{"compound": "Rh (elemental rhodium)", "expt.": "volume 13.75 Å³/atom (diffraction)", "method": "PBEsol", "cell volume per atom [Å^3/atom]": 14}
{"compound": "ordered W₀.₅Mo₀.₅S₂", "space_group": "P6̄m2", "system": "+2.4% (0001) biaxial strain, out-of-plane dimension fixed", "method": "vdW-DF", "harmonic mean of the directional hole effective masses [m_e]": 0.788, "E_strained − E_unstrained [meV/atom]": 17.34, "average in-plane stress (tensile positive) [GPa]": 5.576}
{"compound": "MoSn₃S₈", "space_group": "R3̄m", "system": "+2.4% (0001) biaxial strain, out-of-plane dimension fixed", "method": "r2SCAN", "N(E) within ~0.4 eV of EF [states/eV per atom]": 0.453, "E_strained − E_unstrained [meV/atom]": 7.311, "average in-plane stress (tensile positive) [GPa]": 2.034}
{"compound": "CuZn₂ScSe₄", "space_group": "I4̄2m", "method": "PET-OMat-S (machine-learned potential)", "lowest ω_opt(Γ) (< 0 if imaginary) [cm⁻¹]": 61.88}
{"compound": "ordered MgS₀.₂₅Se₀.₂₅Te₀.₅", "space_group": "P3m1", "method": "MACE-MPA-0 (machine-learned potential)", "Voigt–Reuss–Hill shear modulus [GPa]": 15.04, "E_VRH [GPa]": 40.60, "second-order elastic constant C11 [GPa]": 66.20, "second-order elastic constant C12 [GPa]": 36.49, "second-order elastic constant C13 [GPa]": 31.38, "second-order elastic constant C33 [GPa]": 74.10}
{"compound": "SrLaCuO₄", "space_group": "Cmmm", "system": "-0.8% (001) biaxial strain", "method": "PBEsol", "N(E) within ~0.4 eV of EF [states/eV per atom]": 0.250, "E_strained − E_unstrained [meV/atom]": 1.355}
{"compound": "SnCuO₂", "system": "two-dimensional (2D) nanosheet, uniaxial ΔL/L0 = +1.5% along the in-plane direction orthogonal to a shortest lattice vector", "method": "PBEsol", "remark": "doubtful", "N(E) within ~0.2 eV of EF [states/eV per atom]": 0.268}
{"compound": "Sb2SSeTe", "space_group": "R3m", "system": "+1.5% biaxial strain in the (0001) plane", "method": "MACE-MPA-0+D3(BJ) (machine-learned potential)", "remark": "without LO-TO splitting", "top zone-centre optical mode [cm⁻¹]": 228}
{"compound": "CoCu", "space_group": "P6̄m2", "system": "uniaxial strain ∥ [112̄0]: -1%", "method": "r2SCAN", "N(E) within ~0.2 eV of EF [states/eV per atom]": 0.576, "average Fermi velocity [10⁵ m/s]": 4.910, "spin polarisation near the Fermi level [%]": -53.79, "maximum atom-resolved spin moment [μ_B]": 1.979}
{"compound": "high quartz (silicon(IV) oxide)", "expt.": "SiO2 (phase not stated): band gap 9.0 eV (indirect)", "method": "GW (G₀W₀@PBEsol)", "calculated bandgap energy [eV]": 8.7}
{"compound": "Li2TeO4", "space_group": "Cmcm", "method": "PBE", "remark": "doubtful: it includes the strain energy of another functional's geometry", "ΔEf [eV atom⁻¹]": -1.3}
{"compound": "PdP₂ (palladium diphosphide)", "space_group": "C2/c", "system": "+0.5% (001) biaxial strain", "method": "PET-OMat-S (machine-learned potential)", "cell volume per atom [Å^3/atom]": 17}
{"compound": "ordered Sc₀.₇₅Al₀.₂₅N", "space_group": "Pm3̄m", "method": "LDA", "remark": "without LO-TO splitting", "top zone-centre optical mode [cm⁻¹]": 572}
{"compound": "ordered Hf₀.₅Zr₀.₅O₂", "space_group": "P4̄m2", "system": "uniaxial strain ∥ [001]: +3%", "method": "PBE", "remark": "without LO-TO splitting", "top zone-centre optical mode [cm⁻¹]": 641}
{"compound": "W3MoO12", "space_group": "Pmm2", "system": "+0.8% biaxial strain in the (001) plane", "method": "PBEsol", "unit-cell parameter a [Å]": 5.343, "b [Å]": 10.69, "lattice parameter c [Å]": 3.929, "theoretical density [g/cm^3]": 6.211, "average nearest-neighbour interatomic distance [Å]": 1.826, "d_min(W–first shell) [Å]": 1.758}
{"compound": "Fe₇Co₄Ni₃", "space_group": "P4mm", "system": "+1.5% shear deformation between [110] and [001]", "method": "PBEsol", "N(E) within ~0.4 eV of EF [states/eV per atom]": 1.059, "spin polarisation near the Fermi level [%]": -68.05, "maximum atom-resolved spin moment [μ_B]": 2.705, "E_strained − E_unstrained [meV/atom]": 0.953, "shearing stress [GPa]": 1.835}